Simulation summary

## Rb2PdBr3F in Amm2
r2SCAN+rVV10 results
cell volume per atom: 29.9 A^3/atom

## YZrN2 in R-3m
r2SCAN results
cell volume per atom: 13.2 A^3/atom

## La2Os3B5 in C2
r2SCAN results
cell volume per atom: 14.6 A^3/atom

## TlAgSe in F-43m
r2SCAN+rVV10 results
cell volume per atom: 25.3 A^3/atom
experiment: TlAgSe (Pnma): volume = 25.11 Å³/atom (diffraction)

## Cs2MgF4 in I4/mmm
r2SCAN results
cell volume per atom: 18.4 A^3/atom

## SrCaI3 in Cmc21
r2SCAN+rVV10 results
cell volume per atom: 37.3 A^3/atom

## Pd2AgTe in Fm-3m
r2SCAN+rVV10 results
cell volume per atom: 17.4 A^3/atom

## Nd2CuZn in Pm-3m
r2SCAN results
cell volume per atom: 23.8 A^3/atom

## wolframite-type FeNbO4
PBE results
cell volume per atom: 11.2 A^3/atom
experiment: volume = 10.82 Å³/atom (diffraction)

## NbF2 in P42/mnm
r2SCAN results
cell volume per atom: 14.9 A^3/atom

## Rb2AgVSe4 in Fddd
PBE results
cell volume per atom: 32.7 A^3/atom
experiment: volume = 30.71 Å³/atom (diffraction)

## rhombohedral BiFeO3 in R3c
HSE06 results
cell volume per atom: 12.6 A^3/atom
experiment: volume = 12.36 Å³/atom (296 K, diffraction)

## Be2(CO3)F2 in Pba2
r2SCAN results
cell volume per atom: 10.8 A^3/atom

## KLaBiFeO6 in C2/c
r2SCAN+U results
cell volume per atom: 13.3 A^3/atom

## CsCu2F5 in I41md
r2SCAN+rVV10 results
cell volume per atom: 15.9 A^3/atom
experiment: CsCu2F5 (P21/c): volume = 15.53 Å³/atom (293 K, diffraction)

## Cs2Mg5Pb3 in P4/nmm
r2SCAN results
cell volume per atom: 33.5 A^3/atom

## La2O2(CO3) in C2
r2SCAN+rVV10 results
cell volume per atom: 14.1 A^3/atom

## Cs4NiO5 in P-1
r2SCAN+U results
cell volume per atom: 23.8 A^3/atom

## GaTiTe in I4/mmm
r2SCAN results
cell volume per atom: 19.4 A^3/atom

## DyS in Fm-3m
PBE results
cell volume per atom: 21.0 A^3/atom

## Mn4SnSb3 in P63/mmc
r2SCAN results
cell volume per atom: 21.4 A^3/atom

## Sc5Mg3Rh2Cd2 in F-43m, nonmagnetic calculation
r2SCAN results
cell volume per atom: 21.2 A^3/atom

## MnCo2PdN in P4/mmm
PBE results
cell volume per atom: 11.3 A^3/atom

## Ca4SbAsO in Pnma
r2SCAN+rVV10 results
cell volume per atom: 25.1 A^3/atom

## Ba2HfGeO6 in Fm-3m
PBE results
cell volume per atom: 13.5 A^3/atom

## HgTa2O6 in P21/c
PBE results
cell volume per atom: 13.1 A^3/atom

## Li4NbSe2Br3 in P-6m2
HSE06+D3 results
cell volume per atom: 17.5 A^3/atom

## CrRhF6 in R-3
PBE results
cell volume per atom: 12.3 A^3/atom

## Zn2Ni3ScO8 in R-3m
r2SCAN results
cell volume per atom: 10.2 A^3/atom

## Fe7RhN2 in Fm-3m
r2SCAN results
cell volume per atom: 11.1 A^3/atom

## LiTaFe2H6 in Fm-3m
r2SCAN results
cell volume per atom: 6.9 A^3/atom

## BaMg2O3 in Immm
r2SCAN results
cell volume per atom: 13.2 A^3/atom